First-principles data

1. rutile germania, -0.5% strain applied along the [100] axis: DFT-r2SCAN calculated E_gap 2.43 eV; vs lab value: unstrained GeO2 (rutile, P42/mnm): band gap = 4.68 eV (10 K, optical absorption)
2. C3H3N7S3 (P-1): HSE06+D3(BJ) calculated E_gap 1.74 eV
3. CaSn2Cd3O6 (P4mm): HSE06+D3(BJ) calculated E_gap 0.00 eV
4. GaSCl (R3m): M06-HF calculated E_gap 9.75 eV
5. Li3NiH6 (C2/m): MS1 calculated E_gap 0.00 eV
6. LuIrSi3 (lutetium iridium silicide) (I4mm): DFT-HSE06 calculated E_gap 0.00 eV
7. Cs2KInH4 (cesium potassium indium hydride) (Cm): M08-SO calculated E_gap 2.97 eV
8. intermetallic BaAu2AlSn (P4/nmm), at 1 GPa: TM calculated E_gap 0.00 eV
9. Cu3Au-type PdCu3, -1% strain applied along the [001] axis: DFT-r2SCAN calculated E_gap 0.00 eV; vs lab value: unstrained PdCu3 (Fm-3m): band gap = 0 eV (a metal, no gap)
10. wurtzite magnesium sulfide: evGW@r²SCAN calculated E_gap 6.05 eV
11. ICl3 (P-1), at 0.5 GPa: HSE06+D3 calculated E_gap 2.82 eV
12. Na2InBiI6 (sodium indium bismuth iodide) (R3): optB86b-vdW calculated E_gap 1.62 eV
13. TaNb2N3 (Immm): LAK calculated E_gap 0.00 eV
14. PdPbBr6 (palladium lead bromide) (R-3m), in the PdPbCl6 lattice: DFT-HSE06 calculated E_gap 0.33 eV
15. CsBe4As3 (P4/mmm): GLLB-SC calculated E_gap 1.25 eV
16. Ru4CoIr7 (C2), -2.4% uniaxial strain along [010]: OFR2 calculated E_gap 0.00 eV